Simulation summary

BiSBr, 2D sheet, biaxial in-plane strain ε = +1.5% / PET-OMat-S (machine-learned potential) / strain energy E$_s$: 3.001 meV per atom / mean normal membrane stress (tension positive): 0.817 N/m
orthorhombic Fe$_3$Co$_2$Ni$_7$ [Pmm2, no. 25] / DFT (PBEsol) / heat of formation: -0.1 eV atom⁻¹
zinc-blende SiGe [F$\bar{4}$3m, no. 216] / DFT (PBEsol) / cell volume per atom: 21 Å³/atom
cubic TiC, at a pressure of 10 GPa / PET-MAD-S 1.6 (machine-learned potential) / cell volume per atom: 10 Å³/atom [expt.: TiC (Fm-3m) at ambient pressure: volume = 10.13 Å³/atom (diffraction)]
Fe2CoNi [Pmmm] / DFT-LDA (remark: doubtful) / cell volume per atom: 10 Å³/atom
rhombohedral Co$_3$PtSi$_4$ [R3, no. 146] / DFT (PBEsol) / N(E) within ~0.2 eV of E$_F$: 0.441 states/eV per atom
rhombohedral Sr$_3$NiIrO$_6$ [R$\bar{3}$c, no. 167] / PBE+U / net magnetization: 0.2 Bohr magnetons per atom
cubic LaGaSe$_3$ [Pm$\bar{3}$m, no. 221] / DFT (PBE) / N(E) within ~0.2 eV of E$_F$: 0.334 states/eV per atom / E − E(R$\bar{3}$c): 209.2 meV per atom
monoclinic InAl$_2$N$_3$ [Cc, no. 9], (010) in-plane biaxial strain of -0.75% / DFT (PBEsol) / a-axis lattice constant: 9.665 angstrom / length of lattice vector b: 5.669 angstrom / cell length c: 6.062 angstrom / volumetric mass density: 4.942 g/cm³ / mean nearest-neighbour distance: 1.923 angstrom / min. N–1NN distance: 1.870 angstrom
chalcopyrite CuGaTe$_2$ [I$\bar{4}$2d, no. 122], at the lattice parameters of CuAlTe$_2$ / PET-OMAD-S (machine-learned potential) / bulk modulus B$_0$: 53 GPa [expt.: unstrained CuGaTe2 (chalcopyrite, I-42d): bulk modulus = 44 GPa]
rhombohedral BiSbSeTe$_2$ [R3m, no. 160], uniaxial [0001] strain of -2.4% / PBE+D3(BJ) / strain energy E$_s$: 2.248 meV per atom / axial stress under uniaxial loading (tensile positive): -0.902 GPa
orthorhombic ScTaO$_4$ [Pnc2, no. 30], uniaxially strained by +1.6% along [001], zero transverse strain / r2SCAN meta-GGA / strain energy E$_s$: 2.455 meV per atom / axial stress under uniaxial loading (tensile positive): 4.156 GPa
hexagonal MoP [P$\bar{6}$m2, no. 187], (0001) in-plane biaxial strain of +1.2% / r2SCAN meta-GGA / cell volume per atom: 15 Å³/atom [expt.: unstrained MoP (P-6m2): volume = 14.35 Å³/atom (diffraction)]
hexagonal WSeTe [P6$_3$mc, no. 186], (0001) in-plane biaxial strain of -0.75% / PBE+D3(BJ) / a-axis lattice constant: 3.362 angstrom / cell length c: 13.28 angstrom / volumetric mass density: 9.977 g/cm³ / mean nearest-neighbour distance: 2.598 angstrom / min. W–1NN distance: 2.540 angstrom / longest W bond length in the first coordination shell: 2.714 angstrom
monoclinic Mn$_2$P$_2$O$_7$ [C2/m, no. 12], C2 starting geometry / DFT (PBEsol) (remark: not the ground state; doubtful: it includes the strain energy of another functional's geometry) / E − E(C2/m): 0.01 meV per atom
HfZr3N4 [P-6m2] / DFT (PBEsol) / a-axis lattice constant: 3.154 angstrom / cell length c: 10.85 angstrom / volumetric mass density: 9.027 g/cm³ / mean nearest-neighbour distance: 2.265 angstrom / min. Hf–1NN distance: 2.254 angstrom / longest Hf bond length in the first coordination shell: 2.254 angstrom
orthorhombic Mg$_6$LaCu [Amm2, no. 38], at a pressure of 1.5 GPa / DFT (PBE) / a-axis lattice constant: 4.810 angstrom / length of lattice vector b: 6.171 angstrom / cell length c: 12.40 angstrom / volumetric mass density: 3.142 g/cm³ / mean nearest-neighbour distance: 2.951 angstrom
hexagonal Pt$_6$Ge$_2$Si [P$\bar{6}$, no. 174] / MACE-MPA-0 (machine-learned potential) / minimum optical phonon frequency ω$_{min}$ at the Γ point (imaginary modes negative): -51.94 cm⁻¹
Li4CuCoO4 [P2/m], +0.5% biaxial strain in the (001) plane / MACE-MPA-0 (machine-learned potential) / cell volume per atom: 10 Å³/atom
IrCo9Al2 [P-3m1], at 2.5 GPa / SevenNet-l3i5 (machine-learned potential) / cell volume per atom: 11 Å³/atom
orthorhombic B$_2$NAs [Imm2, no. 44] / DFT-LDA (remark: doubtful: it includes the strain energy of another functional's geometry) / heat of formation: 0.3 eV atom⁻¹
orthorhombic RuBi$_2$ [Pnnm, no. 58] / r2SCAN meta-GGA / volumetric mass density: 11.91 g/cm³ / mean nearest-neighbour distance: 2.732 angstrom / a-axis lattice constant: 6.221 angstrom / length of lattice vector b: 6.968 angstrom / cell length c: 3.338 angstrom / mean Bi-site bond distance (CN = 6): 3.001 angstrom
orthorhombic MgHgSeTe [Pmm2, no. 25] / PBEsol+D3 / heat of formation: -0.6 eV atom⁻¹
AuBr, 2D sheet / WC / ionization potential: 5.2 eV
tetragonal InAlN$_2$ [P4/mmm, no. 123] / PET-OMat-S (machine-learned potential) / VRH shear modulus G: 121.3 GPa / Hill Young's modulus E$_H$: 299.1 GPa / second-order elastic constant C$_{11}$: 377.7 GPa / second-order elastic constant C$_{12}$: 45.16 GPa / second-order elastic constant C$_{13}$: 135.9 GPa / second-order elastic constant C$_{33}$: 292.7 GPa
trigonal Al$_2$SeS [P3m1, no. 156], (0001) in-plane biaxial strain of +1.6% / GW (G₀W₀@PBE) / computed E$_g$ (direct): 3.249 eV
tetragonal ScMn$_2$AlC [P4/mmm, no. 123], FM state / DFT (PBEsol) / heat of formation: -0.2 eV atom⁻¹
tetragonal PbHfO$_3$ [P4mm, no. 99] / DFT (PBEsol) / cell volume per atom: 14 Å³/atom [expt.: PbHfO3 (Pbam): volume = 13.97 Å³/atom (diffraction)]
tetragonal NiCoSi$_4$ [P4/mmm, no. 123] / SevenNet-0 (machine-learned potential) / heat of formation: -0.4 eV atom⁻¹
tetragonal CdSbScS$_4$ [I$\bar{4}$, no. 82] / DFT (PBEsol) / heat of formation: -0.7 eV atom⁻¹
Cu5CoO4 [Aea2] / PBE+U / net magnetization: 0.3 Bohr magnetons per atom
triclinic CuHfF$_6$ [P$\bar{1}$, no. 2] / PBE+U (remark: doubtful: the run may have ended in a false, metastable or unconverged electronic or spin state) / N(E) within ~0.2 eV of E$_F$: 0.756 states/eV per atom